{"compound": "ordered Ta0.75Nb0.25Cr2", "space_group": "#115", "method": "GGA-PBEsol", "near-Fermi-level density of states (DOS, window half-width ≈ 0.4 eV) [states/eV per atom]": 1.072, "G_VRH [GPa]": 80.95, "VRH-averaged elastic modulus E [GPa]": 219.8, "highest Γ-point phonon frequency of the simulation cell [cm-1]": 420.3, "enthalpy of mixing ΔH_mix from the Fd-3m end members TaCr2 and NbCr2 [meV per atom]": -0.239, "Voigt-Reuss-Hill Poisson ratio ν_VRH": 0.358}
{"compound": "CdSnS3", "space_group": "#148", "method": "rVV10", "G_VRH [GPa]": 12.80, "VRH-averaged elastic modulus E [GPa]": 35.90, "elastic constant C11 [GPa]": 107.2, "elastic constant C12 [GPa]": 61.39, "elastic constant C13 [GPa]": 36.95, "elastic constant C33 [GPa]": 80.06}
{"compound": "TlIn3P2Bi2", "space_group": "#5", "method": "GGA-PBEsol", "atomic volume [Å3/atom]": 31}
{"compound": "ZrTiBSe", "space_group": "#160", "method": "PET-OMat-S (machine-learned potential)", "formation energy [eV/atom]": -1.0}
{"compound": "V4SiC2P", "space_group": "#187", "method": "GGA-PBEsol", "electrical resistivity at 300 K [μΩ·cm]": 29}
{"compound": "V3O4", "space_group": "I4/mmm", "system": "on the lattice of Ti3O4", "method": "rVV10", "remark": "doubtful", "near-Fermi-level density of states (DOS, window half-width ≈ 0.2 eV) [states/eV per atom]": 0.936, "spin polarisation in the vicinity of the Fermi level [%]": 24.08, "largest local magnetic moment (spin contribution) [Bohr magnetons]": 1.579}
{"compound": "SrYAgSe3", "space_group": "#63", "system": "on the lattice of SrLaAgSe3", "method": "GGA-PBEsol", "average nearest-neighbor distance [Å]": 2.747, "average distance from the Y site to its 6 nearest neighbors [Å]": 2.942}
{"compound": "Ca3SeC3", "space_group": "#65", "system": "+1% uniaxial strain along [010]", "method": "HSE", "a [Å]": 5.547, "lattice parameter b [Å]": 10.95, "c-axis lattice parameter [Å]": 4.891, "crystal density [g/cm3]": 2.628, "average nearest-neighbor distance [Å]": 2.004, "distance from selenium to the closest atom in its first coordination shell [Å]": 2.774}
{"compound": "Zr3Cu3SiGe2", "space_group": "#189", "method": "PET-OMat-S (machine-learned potential)", "G_VRH [GPa]": 58.47, "VRH-averaged elastic modulus E [GPa]": 152.1, "elastic constant C11 [GPa]": 176.4, "elastic constant C12 [GPa]": 88.83, "elastic constant C13 [GPa]": 109.0, "elastic constant C33 [GPa]": 183.8}
{"compound": "MgLiVO4", "space_group": "#63", "method": "r²SCAN", "highest Γ-point phonon frequency of the simulation cell [cm-1]": 919.2}
{"compound": "TiPdSn", "space_group": "#216", "system": "on the lattice of HfPdSn", "method": "GGA-PBEsol", "remark": "without LO-TO splitting", "highest phonon wavenumber at q = 0 (without LO–TO splitting) [cm-1]": 186}
{"compound": "TaW", "space_group": "#67", "method": "LDA", "near-Fermi-level density of states (DOS, window half-width ≈ 0.2 eV) [states/eV per atom]": 0.649, "mean Fermi speed [10⁵ m/s]": 6.208}
{"compound": "VTiB2", "space_group": "#38", "system": "at 10 GPa", "method": "PET-OMat-S (machine-learned potential)", "frequency of the lowest Γ-point optical mode (negative values denote imaginary frequencies) [cm-1]": 313.9}
{"compound": "YZr4O9", "space_group": "#1", "system": "at 7.5 GPa", "method": "GGA-PBEsol", "frequency of the lowest Γ-point optical mode (negative values denote imaginary frequencies) [cm-1]": 114.9}
{"compound": "Sr6As3I2Cl", "space_group": "#12", "method": "PBEsol+D3(BJ)", "mh* (harmonic average over directions) [m0]": 0.585}
{"compound": "ordered Ge0.2Si0.8C", "space_group": "#119", "method": "PET-MAD-S 1.6+D3(BJ) (machine-learned potential)", "G_VRH [GPa]": 172.9, "VRH-averaged elastic modulus E [GPa]": 405.2, "elastic constant C11 [GPa]": 472.6, "elastic constant C12 [GPa]": 17.51, "elastic constant C13 [GPa]": 128.8, "elastic constant C33 [GPa]": 355.0}
{"compound": "EuC2", "space_group": "#139", "method": "LDA+U", "magnetic moment [μB per atom]": 2.3, "experimental value": "EuC2 (C2/c): saturation moment per atom 2.233 μB (ceramic, 2.5 K, vibrating sample magnetometry up to 14 T)"}
{"compound": "Ga5Al2P3Sb4", "space_group": "R3m", "system": "+1.5% biaxial strain in the (0001) plane", "method": "GGA-PBEsol", "remark": "without LO-TO splitting", "highest phonon wavenumber at q = 0 (without LO–TO splitting) [cm-1]": 427}
{"compound": "Zn3SSe2", "space_group": "#44", "method": "PET-MAD-S 1.6+D3(BJ) (machine-learned potential)", "orientation-averaged phonon thermal conductivity at 300 K [W/(m·K)]": 18.88, "average κL at 300 K (isotopically pure) [W/(m·K)]": 19.86}
{"compound": "Rb2TlI3", "space_group": "Immm", "system": "+0.75% biaxial strain in the (001) plane", "method": "LAK", "calculated band-gap energy [eV]": 3.8}
{"compound": "Nb2WB6", "space_group": "#166", "method": "HISS", "frequency of the lowest Γ-point optical mode (negative values denote imaginary frequencies) [cm-1]": 121.9}
{"compound": "InB3As2Sb2", "space_group": "#115", "method": "r²SCAN", "crystal density [g/cm3]": 5.832, "average nearest-neighbor distance [Å]": 2.266, "a [Å]": 3.739, "c-axis lattice parameter [Å]": 11.01, "average distance from the As site to its 2 nearest neighbors [Å]": 2.179}
{"compound": "CuAlSnSe4", "space_group": "#82", "system": "-2% biaxial strain in the (001) plane", "method": "LDA", "remark": "without LO-TO splitting", "highest phonon wavenumber at q = 0 (without LO–TO splitting) [cm-1]": 367}
{"compound": "LaGaSe2", "space_group": "#4", "system": "at 2 GPa", "method": "r²SCAN", "atomic volume [Å3/atom]": 24}